How well do first-principles methods describe CaIrSi3 (I4mm)?

Lattice constant c: calculated: PBEsol 9.842 Å; PBE 9.891 Å | measured: 9.871 Å (298 K, powder X-ray diffraction)
Debye temperature: calculated: PBEsol 356.6 K; PET-OMAD-S (machine-learned potential) 313.9 K; r2SCAN 360 K | measured: 314 K (noncentrosymmetric tetragonal, CeIrSi3 structure type, single crystal, calorimetric, specific heat)
Superconducting temperature: calculated: anisotropic Eliashberg theory in PBEsol 2.3 K; PBEsol with spin–orbit coupling 2.3 K; PBEsol with spin–orbit coupling, by McMillan's formula 2.7 K; r2SCAN, by McMillan's formula 4.1 K; isotropic Eliashberg theory in PBEsol 2.1 K; r2SCAN, by Allen and Dynes formula 4.2 K; r2SCAN 3.6 K; PBEsol with spin–orbit coupling, by Allen and Dynes formula 2.7 K; Eliashberg theory (on r2SCAN's linear response, with PBEsol's spin-orbit correction), by isotropic Eliashberg theory 3.7 K | measured: 3.6 K (from the specific heat's onset, on a multiphase polycrystal)
Lattice constant a: calculated: PBE 4.217 Å; PBEsol 4.168 Å | measured: 4.196 Å (298 K, powder X-ray diffraction)
Electron-phonon coupling: calculated: r2SCAN 0.62; Eliashberg theory (on r2SCAN's linear response, with PBEsol's spin-orbit correction) 0.62; PBEsol 0.55; linear response in PBEsol 0.55; PBEsol with spin–orbit coupling 0.55 | measured: 0.56 (noncentrosymmetric tetragonal, CeIrSi3 structure type, single crystal, by McMillan's formula, specific heat with McMillan inversion)
Band gap: calculated: LAK 0.00 eV; r2SCAN+rVV10 0.00 eV; LDA (VWN) 0.00 eV; AM05 0.00 eV; PBEsol+U+SOC 0.00 eV; r2SCAN 0.00 eV; PBEsol 0.00 eV; PW91 0.00 eV; vdW-DF-cx 0.00 eV; PBEsol+U 0.00 eV; LDA 0.00 eV; HSE12s 0.00 eV; PBE 0.00 eV | measured: 0 eV (a metal, no gap)